Calculated properties

LiMn2F7 (C2/c)
functional: r2SCAN+U
remark: the magnetic order is undecided
maximum local magnetic moment: 3.29 Bohr magnetons
saturation magnetisation μ_0M_s: 0.82 T
E(lowest non-FM order) − E(FM): 0.0 meV per magnetic atom

MnNi6Al (P4/mmm)
functional: DFT (r2SCAN)
maximum local magnetic moment: 3.53 Bohr magnetons
saturation magnetisation μ_0M_s: 0.85 T
unsigned degree of spin polarisation at E_F: 22 %
E(lowest non-FM order) − E(FM): 26 meV per magnetic atom
measured: MnNi6Al (alloy, Pm-3m): saturation moment per atom = 0.4662 μB (vibrating sample magnetometer down to 4.2 K)

Fe4Al3Si (P4/mmm)
functional: DFT (r2SCAN)
maximum local magnetic moment: 2.56 Bohr magnetons
saturation magnetisation μ_0M_s: 0.00 T
unsigned degree of spin polarisation at E_F: 0.00 %
E(lowest non-FM order) − E(FM): -28 meV per magnetic atom

Zr2CdZn2 (I4/mmm)
functional: DFT (r2SCAN)
remark: the magnetic order is undecided
maximum local magnetic moment: 0.25 Bohr magnetons
saturation magnetisation μ_0M_s: 0.00 T
unsigned degree of spin polarisation at E_F: 0.00 %
E(lowest non-FM order) − E(FM): -1 meV per magnetic atom

SrMnN2 (P21/c)
functional: DFT (r2SCAN)
maximum local magnetic moment: 1.90 Bohr magnetons
saturation magnetisation μ_0M_s: 0.00 T
E(lowest non-FM order) − E(FM): -102 meV per magnetic atom

Sr6BiO8 (Fm-3m)
functional: DFT (r2SCAN)
remark: the magnetic order is undecided
maximum local magnetic moment: 0.08 Bohr magnetons
saturation magnetisation μ_0M_s: 0.03 T
unsigned degree of spin polarisation at E_F: 49 %

MnCr2O8 (P-3)
functional: HSE06+D3
remark: the magnetic order is undecided
maximum local magnetic moment: 2.51 Bohr magnetons
saturation magnetisation μ_0M_s: 0.24 T
E(lowest non-FM order) − E(FM): 0.0 meV per magnetic atom

Li7W5O16 (P1)
functional: r2SCAN+U+rVV10
maximum local magnetic moment: 0.58 Bohr magnetons
saturation magnetisation μ_0M_s: 0.00 T

MnCoCuGe2 (Pmma)
functional: DFT (PBEsol)
maximum local magnetic moment: 1.67 Bohr magnetons
saturation magnetisation μ_0M_s: 0.00 T
unsigned degree of spin polarisation at E_F: 0.00 %
E(lowest non-FM order) − E(FM): -42 meV per magnetic atom

Nb4FeP (P4/nbm)
functional: DFT (r2SCAN)
maximum local magnetic moment: 1.66 Bohr magnetons
saturation magnetisation μ_0M_s: 0.00 T
unsigned degree of spin polarisation at E_F: 0.00 %
E(lowest non-FM order) − E(FM): -43 meV per magnetic atom

CuGeO3 (copper metagermanate) (P21/c)
functional: r2SCAN+U
maximum local magnetic moment: 0.71 Bohr magnetons
saturation magnetisation μ_0M_s: 0.00 T
E(lowest non-FM order) − E(FM): -1 meV per magnetic atom

Zr3Cr2Ga6 (Pmmn)
functional: DFT (PBEsol)
maximum local magnetic moment: 0.97 Bohr magnetons
saturation magnetisation μ_0M_s: 0.00 T
unsigned degree of spin polarisation at E_F: 0.00 %
E(lowest non-FM order) − E(FM): -6 meV per magnetic atom